formula  space group  system  functional  remark  volume [Å³ per atom]  observed
C2I4O2Pt2  C2/c  at 1 GPa  HSE06+D3(BJ)  -  25.5  -
C3H5N3O8  No. 36  -  r2SCAN+D4  -  10.0  volume 10.48 Å³/atom (293 K, diffraction)
PdNi6Co3Sn2  P-3m1  -  GGA-PBEsol  -  12.3  -
Ca4Bi2O  I4/mmm  +3% biaxial strain in the (100) plane  r²SCAN  -  27.8  -
Ga1 Na1 P1  No. 12  -  GGA-PBEsol  -  21.1  -
Ni2 P2 Zr1  No. 139  -  MS-PBEl  -  12.9  -
PbTaNbV2O11  R3m  -2% biaxial strain in the (0001) plane  PET-MAD-S 1.6 (machine-learned potential)  -  14.9  -
Al1 Ga4 N8 Sc1 Y2  No. 38  -3% strain applied along the [001] axis  r²SCAN  -  13.0  -
scandium digermanide  No. 63  -  GGA-PBEsol  -  17.8  -
Al6 Eu2 Mg1 Zn1  No. 21  -1.5% equibiaxial strain in (100)  HSE  -  21.5  -
Co1 Ta2  No. 140  -  GGA-PBEsol  -  15.0  volume 15.49 Å³/atom (diffraction)
Al4 Co4 Ta1 Ti3  No. 25  -  MACE-MPA-0 (machine-learned potential)  doubtful: it relaxed to a cell whose proportions differ from the given one's by over 8%  13.9  -
Ag2 Ba1 Mg1 O8 V2  No. 147  -1.6% strain applied along the [0001] axis  r²SCAN  -  13.4  -
SC16 gallium arsenide  -  -1% strain applied along the [110] axis  GGA-PBEsol  -  20.7  unstrained GaAs (F-43m): volume 22.59 Å³/atom (diffraction)
Co7 Cr1  No. 123  -3% equibiaxial strain in (001)  r²SCAN  doubtful  10.9  -
Li2MgCdSb2  P-4m2  -  r²SCAN  -  24.6  -
wurtzite mercury selenide  -  -  GGA-PBEsol  -  28.8  HgSe (F-43m): volume 27.98 Å³/atom (diffraction)
Sc6SnGeN  F-43m  -  PET-OMat-S (machine-learned potential)  -  19.5  -
Ti2P2O9  P21/c  -  r²SCAN  -  15.1  Ti2P2O9 (P-1): volume 14.88 Å³/atom (diffraction)
ScInAlN3  P3m1  -  GGA-PBEsol  -  13.3  -
Br5 Ca4 Sb1  No. 12  -  HSE  -  34.2  -
Ag1 Na1 Se1  No. 67  -  SevenNet-0 (machine-learned potential)  doubtful: it relaxed to a cell whose proportions differ from the given one's by over 8%  28.4  -
C4H8I4Sn  P-421c  -  r2SCAN+D3(BJ)  -  18.7  volume 19.25 Å³/atom (298 K, diffraction)
CaNiO2  P4/mmm  at 4 GPa  GGA-PBEsol  -  10.8  -